First-principles data

According to MACE-MPA-0 (machine-learned potential), Al₆P₅As [Cm] (remark: without LO-TO splitting) has a highest phonon wavenumber at q = 0 (without LO–TO splitting) of 412 cm-1.
According to r²SCAN, H₂TaNbO₆ [R-3] (remark: without LO-TO splitting) has a highest phonon wavenumber at q = 0 (without LO–TO splitting) of 1298 cm-1.
At the MACE-MPA-0 (machine-learned potential) level, Ru₂Co₂PtAl₅ [P4mm] (remark: without LO-TO splitting) shows a highest phonon wavenumber at q = 0 (without LO–TO splitting) of 357 cm-1.
According to MACE-MPA-0 (machine-learned potential), Co₂IrAg [Pmm2] (remark: without LO-TO splitting) has a highest phonon wavenumber at q = 0 (without LO–TO splitting) of 209 cm-1.
Measurements on unstrained GaAs (F-43m) find a highest zone-centre phonon of 267.5 cm⁻¹ (zone-centre TO phonon). At the PW91 level, gallium(III) arsenide [F-43m] (at the lattice parameters of GaP) (remark: without LO-TO splitting) shows a highest phonon wavenumber at q = 0 (without LO–TO splitting) of 295 cm-1.
According to LDA, a 2D form of GeSnSe₄ (remark: without LO-TO splitting) has a highest phonon wavenumber at q = 0 (without LO–TO splitting) of 287 cm-1.
According to PBEsol, cesium strontium iodide [Pm-3m] (remark: without LO-TO splitting) has a highest phonon wavenumber at q = 0 (without LO–TO splitting) of 146 cm-1.
Measurements on unstrained GaSb (zinc blende, F-43m) find a highest zone-centre phonon of 225.6 cm⁻¹ (Raman scattering). According to LDA, zincblende gallium antimonide [F-43m] (at the lattice parameters of GaBi) (remark: without LO-TO splitting) has a highest phonon wavenumber at q = 0 (without LO–TO splitting) of 194 cm-1.
According to PBEsol, TaPtAl₂ [I4/mmm] (remark: without LO-TO splitting) has a highest phonon wavenumber at q = 0 (without LO–TO splitting) of 319 cm-1.
According to PBEsol, InGaPSb [R3m] (on the lattice of InGaAsSb) (remark: without LO-TO splitting) has a highest phonon wavenumber at q = 0 (without LO–TO splitting) of 309 cm-1.
According to MACE-MPA-0 (machine-learned potential), a 2D form of thallium(I) iodide (remark: without LO-TO splitting) has a highest phonon wavenumber at q = 0 (without LO–TO splitting) of 92 cm-1.
At the PET-OMat-S (machine-learned potential) level, AlIn [P4/mmm] (+4.5% [001] uniaxial strain) (remark: doubtful: it relaxed to a cell whose proportions differ from the given one's by over 8%; without LO-TO splitting) shows a highest phonon wavenumber at q = 0 (without LO–TO splitting) of 164 cm-1.